a (10-10)-oriented Li1 Rh1 Se2 surface (space group P-3m1, no. 164) (6.5 Å slab) was studied in r2SCAN meta-GGA, where its computed smallest direct gap equals 0.385 eV.

Within r²SCAN+D3(BJ), an ultrathin sheet of bismuth tellurium chloride (space group P6_3mc, no. 186) (1 monolayer) is found to have a hole mass (harmonic mean over directions) of 1.310 m_e.

Within rVV10, MnTe2 (space group Cmcm) is found to have a density of states within about 0.4 eV of the Fermi level of 0.326 states/eV per atom and a largest spin moment on one atom of 3.136 μB. In the lab, MnTe2 (cubic, Pa-3) shows an ordered moment of 5 μB (for Mn, 4.2 K).

a (001)-oriented Ge1 Sc2 Te4 surface (space group P-1, no. 2) (19.2 Å slab) was studied in HSE03+SOC, where its computed smallest direct gap equals 0.773 eV.

A (0001) thin film of Mo2 Ti2 V1 (about 14 Å thick, orientation given in the ordered crystal's axes, with hafnium in place of the outermost titanium) was studied in rMS-RPBEl, where its computed band gap equals 0.00 eV.

AuI (space group C2/m) was studied in PBEsol+D3(BJ), where its volume equals 31.3 Å³ per atom. Measurements on AuI (P42/ncm) find a volume of 32.48 Å³/atom (diffraction).

Within HSE06 hybrid DFT, a (100)-oriented Ca1 F6 Mn1 surface (space group C2/m, no. 12) (7.8 Å slab) is found to have a net magnetic moment of 0.38 μB per atom.

Within HSE06 hybrid DFT, Co3 Ir3 Rh3 Ta1 V2 (space group P-1, no. 2) is found to have a formation energy of -0.30 eV per atom.

PdCo7Si2Ge2 (space group Pm) was studied in HSE06 hybrid DFT (remark: doubtful: the cells may be in different spin or electronic states, so their differences needn't come from the stated change), where its density of states within about 0.4 eV of the Fermi level equals 0.193 states/eV per atom, its spin polarisation near the Fermi level equals 11.63 % and its largest spin moment on one atom equals 1.748 μB.

a (100)-oriented Au1 Ca1 In1 surface (space group Pnma, no. 62) (14.6 Å slab) was studied in HSE12 (remark: doubtful: it includes the strain energy of another functional's geometry), where its surface energy equals 0.91 J/m².

Within r2SCAN meta-GGA, substitutional titanium on the hafnium site in Hf2 Pt9 Ta1 (space group P4/mmm, no. 123) (substitution level 1/4) is found to have a lattice constant a of 3.980 Å, a lattice constant c of 11.96 Å, a mean distance from the doped site to its 12 nearest neighbours of 2.814 Å and a change in volume per atom of -0.935 %.

Within HSE06 hybrid DFT, substitutional bismuth on the zinc site (site 3 of 7) in Mg1 S7 Te1 Zn7 (space group P1, no. 1) (substitution level 1/14) (remark: doubtful: it includes the strain energy of another functional's geometry) is found to have a substitution energy of 3.42 eV.

Ir4Rh4Ni (space group I4/mmm) was studied in DFT (PBEsol), where its elastic constant C33 equals 508.9 GPa, its elastic constant C44 equals 224.0 GPa, its Poisson's ratio (Hill average) equals 0.265, its longitudinal speed of sound in a polycrystal equals 5.811 km/s, its transverse speed of sound in a polycrystal equals 3.286 km/s and its elastic Debye temperature equals 457.8 K.

Within r2SCAN meta-GGA, Cd1 Mg6 S8 Zn1 (space group P4/mmm, no. 123) is found to have a lattice constant a of 5.235 Å and a lattice constant c of 10.42 Å.

Within DFT-LDA, a neutral Ti vacancy in Ti2ZnSb3 (space group P-4m2) (24-atom cell) is found to have a density of states within about 0.4 eV of the Fermi level of 0.693 states/eV per atom.

a (110)-oriented ordered Ta0.625Nb0.375 surface (space group P4/mmm, no. 123) (7.0 Å slab) was studied in r2SCAN meta-GGA, where its surface energy equals 2.43 J/m².